DFT results

| formula | space group | case | theory | calculated VBM–CBM gap [eV] | measured |
|---|---|---|---|---|---|
| LaAlGe | I4_1md | lattice parameters set to LaNiGe values | HSE12s | 0.00 | unstrained LaAlGe (body-centred tetragonal, LaPtSi type, I41md): band gap = 0 eV (metallic, no gap) |
| Ti2PS2 | C2/m | - | rVV10 | 0.00 | - |
| MoCo2 | Cmcm | at 15 GPa | r²SCAN+rVV10+SOC | 0.00 | - |
| beta-As2Te3 | - | -4.5% uniaxial strain parallel to [0001] | HISS | 0.36 | unstrained As2Te3 (monoclinic, C2/m): band gap = 1.0 eV (0 K) |